MgScCu2 in P63/mmc by PET-OMat-S (machine-learned potential) => c$_{44}$ 25.88 GPa, ν (Hill average) 0.337, v$_L$ (polycrystal) 4.870 km/s, aggregate shear-wave velocity V$_S$ 2.416 km/s, Debye temperature (elastic) 315.0 K
ZrTi4Ir in C2/m by LDA => DOS near E$_F$ (about ±0.4 eV) 1.208 states/eV per atom
Cd1 S4 Se1 Zn4 in I$\bar{4}$m2 by PBEsol => computed width of the largest electronic gap close to E$_F$ 1.520 eV, computed highest occupied to lowest unoccupied eigenvalue gap 1.520 eV
In4 Mg1 Mn1 S3 Se5 in P1 by PET-OMat-S (machine-learned potential) => volume per atom 25.1 A^3/atom
galena (lead sulphide) in Fm$\bar{3}$m by PET-OMat-S (machine-learned potential) => c$_{44}$ 41.07 GPa, ν (Hill average) 0.272, v$_L$ (polycrystal) 3.384 km/s, aggregate shear-wave velocity V$_S$ 1.893 km/s, Debye temperature (elastic) 209.0 K [experimental value: C44 24.8 GPa (300 K), Poisson's ratio 0.27 (295 K, Voigt-Reuss-Hill average of measured elastic constants), longitudinal speed of sound 3.77 km/s (galena, mean value for mineral), transverse speed of sound 1900 m/s (300 K, ultrasonic pulse-echo), Debye temperature 229 K (rock salt, 300 K)]
Ag3 Ba2 S2 Se2 in I4/mmm, (100) facet, 9.5 Å thick layer by rev-vdW-DF2 => DOS near E$_F$ (about ±0.2 eV) 0.286 states/eV per atom
As1 Cd1 Na1 in F$\bar{4}$3m, (110) facet, 4.6 Å thick layer by HSE06 => computed E$_g$^dir 1.167 eV
C1 Ge3 Sn2 in Cm, neutral germanium monovacancy (V$_{Ge}$) (next to 1 C), cell size N$_{atoms}$ = 30 by AM05 (remark: doubtful: the average over energy may be far from the value at the Fermi level itself, and can even change the other way) => DOS near E$_F$ (about ±0.4 eV) 0.237 states/eV per atom
BaBe2N2 in I4/mcm by HSE06 => computed E$_g$^dir 2.400 eV
Pb4 S5 Sn1 in C2/m, neutral sulfur monovacancy (V$_{S}$) (site 3 of 3), cell size N$_{atoms}$ = 30 by r²SCAN+rVV10 => mean outward relaxation of the nearest neighbours around the defect -0.095 Å, largest host-atom relaxation distance 0.101 Å
Au2AgZn in R-3m, (10-10) surface, 8.4 Å film by PET-MAD-S 1.6 (machine-learned potential) (remark: doubtful: the cells may differ in a second way, such as a distortion that only some of them made, so their differences needn't come from the stated change) => surface formation energy 0.87 J m-2
W2Al5 in P4/mbm, (100) surface, 18.2 Å film by HSE06 => workfunction 4.65 eV
In3 P2 Sb1 in Cmc2$_1$, (110) facet, 8.4 Å thick layer by HISS+SOC (remark: doubtful: it includes the strain energy of another functional's geometry) => surface formation energy 0.53 J m-2
ordered Sc$_{0.5}$In$_{0.5}$N in P3m1, substitutional aluminum impurity at the scandium site (Al$_{Sc}$) (site 2 of 2), 1-in-8 replacement by GW (G₀W₀@HSE06) => computed width of the largest electronic gap close to E$_F$ 2.225 eV, computed highest occupied to lowest unoccupied eigenvalue gap 2.225 eV
F6 Ga1 Nb1 in Fm$\bar{3}$m, (001) facet, 4.5 Å thick layer by HSE06 => CBM depth below vacuum 3.78 eV
Ba1 Pt2 Zn4, slab cut parallel to the (100) plane, film thickness ~8 Å, plane indexed on the ordered lattice, Mg replacing the outermost Zn atoms by LDA => workfunction 3.03 eV
strontium orthostannate in Pbam, neutral strontium monovacancy (V$_{Sr}$), cell size N$_{atoms}$ = 28 by r2SCAN => M$_{tot}$ per cell 2 Bohr magnetons, largest single-site spin moment (m$_{max}$) 0.536 Bohr magnetons
Ba1 O5 Rh1 Sr2 in Immm, (010) facet, 5.9 Å thick layer by PET-OMat-S (machine-learned potential) => surface formation energy 1.11 J m-2
Ga3 Pd1 Pt4 Sr2 in P$\bar{4}$m2 by r²SCAN+SOC => DOS near E$_F$ (about ±0.4 eV) 0.415 states/eV per atom
O1 Sc3 Zr1 in Pm$\bar{3}$m by PBEsol => DOS near E$_F$ (about ±0.4 eV) 1.231 states/eV per atom
Se8 Ta1 W3 in Pmm2, neutral tantalum-on-tungsten antisite defect (Ta$_{W}$) (site 3 of 3), 24-site supercell, all Δμ = 0 relative to the elemental phases by rev-vdW-DF2 => E$_{form}$ -0.71 eV
Hf4ZnInC2 in P-6m2, (11-20) surface, 8.2 Å film by HSE03 => DOS near E$_F$ (about ±0.2 eV) 0.546 states/eV per atom
Br3 Fr1 Mn1 in P6$_3$/mmc by r2SCAN (remark: not the ground state) => volume per atom 34.3 A^3/atom
Cr1 Na2 Sc1 Se4 in P2/m, substitutional chlorine impurity at the selenium site (Cl$_{Se}$) (next to 1 Cr, 3 Na and 2 Sc), 1-in-16 replacement by DD-r²SCANH (remark: doubtful) => computed width of the largest electronic gap close to E$_F$ 1.023 eV